Compound & Symmetry & Case & Method & Volume [Å3/atom] & measured \\
\hline
rhombohedral Ga$_{3}$Al$_{2}$P$_{4}$Bi & R3m & - & PBEsol & 22.2 & - \\
tetragonal Ba$_{4}$Ge & I4/m & - & PET-OMAD-S (machine-learned potential) & 47.6 & - \\
tetragonal HfZrCN & P4mm & - & PBEsol & 12.1 & - \\
monoclinic In$_{5}$GaSe$_{6}$ & Cm & - & HSE06+D3 & 29.2 & - \\
orthorhombic LiMoPO & Pmma & -2.4% (100) biaxial strain & PET-MAD-S 1.6 (machine-learned potential) & 13.7 & - \\
trigonal HfTi$_{5}$C$_{4}$ & P3m1 & P = 16 GPa & r2SCAN+SOC & 11.7 & - \\
tetragonal carborundum & P-4m2 & - & GFN1-xTB (tight binding) & 11.3 & SiC (27-layer polytype, R3m): volume = 10.34 Å³/atom (diffraction) \\
trigonal Mg$_{3}$SSe$_{2}$ & P3m1 & - & PET-OMAD-S (machine-learned potential) & 24.9 & - \\
rhombohedral Sc$_{3}$InAlN$_{5}$ & R3m & +1.5% (10-10) biaxial strain & r2SCAN & 11.3 & - \\
TaSn3S3Se5 & Pm & - & rev-vdW-DF2 & 25.0 & - \\
NbCo4B2 & Cmmm & no spin & PBEsol & 9.6 & - \\
hexagonal xenon & P6$_{3}$/mmc & - & r2SCAN+D3(BJ) & 61.2 & - \\